PtTe2 [P-3m1]
functional: optB88-vdW
mass density: 9.63 g/cm^3
E_hull (compound itself excluded from the hull): -70 meV per atom
total density of states (TDOS) at E_F: 0.46 per eV per atom
experiment: density = 9.8 g/cm³ (CdI2 type, single crystal, slightly Pt-deficient, trace S, hydrostatic weighing)

monoclinic Bi4O3(BO3)2 [P21/c, monoclinic], (10-1)-oriented surface
functional: r2SCAN+rVV10
surface energy: 0.73 J/m^2

monoclinic C5H9O2N [P21/c, monoclinic]
functional: r2SCAN+rVV10
bulk elastic modulus: 19 GPa

Hf3InC2 MAX phase, (0001)-oriented surface
functional: DFT (r2SCAN)
surface energy: 1.86 J/m^2

monoclinic AlTaO4 [P2/c, monoclinic]
functional: DFT (r2SCAN)
atomic volume: 10.0 Å3/atom
experiment: AlTaO4 (C2/m): volume = 11.73 Å³/atom (diffraction)

trigonal In5As3Se3 [P31m, trigonal], (11-20)-oriented surface
functional: DFT (r2SCAN)
remark: may be polar
surface energy: 0.54 J/m^2

EuMg2As2 [P-3m1]
functional: DFT (r2SCAN)
bulk elastic modulus: 53 GPa

rhombohedral MnSn(BO3)2 [R-3, rhombohedral]
functional: hybrid DFT (HSE06)
enthalpy of formation: -2.20 eV per atom

orthorhombic Hf2Ni3Si4 [Cmce, orthorhombic], (101)-oriented surface
functional: DFT (r2SCAN)
meta-GGA (r2SCAN) adsorption energy for *O: -1.92 eV
meta-GGA (r2SCAN) adsorption energy for *C: 2.17 eV
r²SCAN adsorption energy difference ΔE_C* − ΔE_O*: 4.09 eV

monoclinic ThB4O8 [C2/c, monoclinic]
functional: hybrid DFT (HSE06)
computed electronic band gap: 6.95 eV

orthorhombic VO [Pmmn, orthorhombic], (010)-oriented surface
functional: r2SCAN+U+rVV10
surface energy: 1.63 J/m^2

orthorhombic Tl2NpF6 [Cmcm, orthorhombic]
functional: DFT (r2SCAN)
area fraction of the dominant facet family in the Wulff shape: 45 %
area-weighted mean surface energy from the Wulff construction: 0.231 J/m^2
formation energy of a 5-nanometer particle: -3.077 eV per atom
sphericity of the equilibrium crystal shape: 0.92

monoclinic Cu2GeS3 [Cc, monoclinic]
functional: DFT (r2SCAN)
mass density: 4.49 g/cm^3
E_hull (compound itself excluded from the hull): 9 meV per atom
cohesive energy of the solid: 3.82 eV per atom
experiment: density = 4.413 g/cm³ (monoclinic, calculated from X-ray cell)

Ti2Ta3W [P-1]
functional: DFT (r2SCAN)
meta-GGA (r2SCAN) adsorption energy for *H: -1.12 eV
E_ads of OH (r2SCAN): -2.506 eV
E_ads(H) − E_ads(OH) (r²SCAN): 1.39 eV

hexagonal Ba3InIr2O9 [P63/mmc, hexagonal]
functional: DFT (r2SCAN)
remark: the magnetic order is undecided
net spin moment: 0.00 μB/atom

triclinic Fe3(SO4)4·14H2O [P-1, triclinic]
functional: r2SCAN+rVV10
mass density: 2.30 g/cm^3
E_hull (compound itself excluded from the hull): -3 meV per atom
cohesive energy of the solid: 3.99 eV per atom
total density of states (TDOS) at E_F: 0.23 per eV per atom
experiment: density = 2.2 g/cm³ (roemerite, specific gravity)